{"compound": "HgCl2 (mercuric chloride)", "space_group": "#62", "method": "SCAN", "cell volume per atom [Å^3/atom]": 27.9, "observed": "volume = 27.37 Å³/atom (diffraction)"}
{"compound": "Cr2GaC", "space_group": "P63/mmc", "method": "vdW-DF2", "isotropic shear modulus [GPa]": 84.0, "Young's modulus (isotropic average) [GPa]": 206, "isotropic transverse contraction ratio": 0.229, "elastic stiffness coefficient c11 [GPa]": 230, "elastic stiffness coefficient c12 [GPa]": 61.7, "elastic stiffness coefficient c13 [GPa]": 79.8}
{"compound": "B2 HfCo", "method": "r2SCAN meta-GGA", "cell volume per atom [Å^3/atom]": 15.8, "observed": "volume = 15.84 Å³/atom (diffraction)"}
{"compound": "gamma-TiAl", "space_group": "P4/mmm", "method": "BLYP", "ΔE_f [eV per atom]": -0.40, "observed": "formation enthalpy = -72.7 kJ/mol"}
{"compound": "SbTeI (antimony telluroiodide)", "space_group": "#12", "method": "r2SCAN meta-GGA", "cell volume per atom [Å^3/atom]": 37.8, "observed": "volume = 34.63 Å³/atom (diffraction)"}
{"compound": "rock salt cerium nitride", "method": "vdW-DF3-opt2", "spin magnetic moment of Ce [Bohr magnetons]": 0.26}
{"compound": "BaFe2Se3", "space_group": "Pnma", "method": "B3LYP", "cell volume per atom [Å^3/atom]": 27.9, "observed": "volume = 25.21 Å³/atom (300 K, diffraction)"}
{"compound": "Li2Pd3B", "space_group": "#212", "method": "DFT-LDA", "a-axis length [Å]": 6.661, "observed": "a = 6.7 Å (polycrystal, electron diffraction)"}